Benchmark for C28H22O2S4 (P21/c)

Volume
- calculated, r²SCAN+rVV10: 10.47 Å³/atom
- calculated, LDA: 9.896 Å³/atom
- calculated, r²SCAN+D3(BJ)-ATM: 10.68 Å³/atom
- calculated, rVV10: 10.55 Å³/atom
- calculated, r²SCAN+D3(BJ): 10.54 Å³/atom
- lab: 10.96 Å³/atom (173 K, diffraction)